Computed values

DFT (PBEsol) predicts that orthorhombic barium disilicide (+1.6% biaxial strain in the (010) plane) (remark: without LO-TO splitting) has a maximum zone-center phonon frequency (no LO-TO splitting) of 483 1/cm. When BaSi2 (orthorhombic, Pnma) is measured, the highest zone-centre phonon is 486 cm⁻¹ (film, Raman microscopy).